Crystal, Space group, Method, Result, observed
δ-NaAsSe2, -, optB88-vdW, cell volume per atom 26.3 Å³ per atom, volume = 26.13 Å³/atom (diffraction)
rocksalt ytterbium monoselenide, "Fm-3m, no. 225", DFT (PBE), ΔHf -1.93 eV atom⁻¹, formation enthalpy = -443.9 kJ/mol (298 K)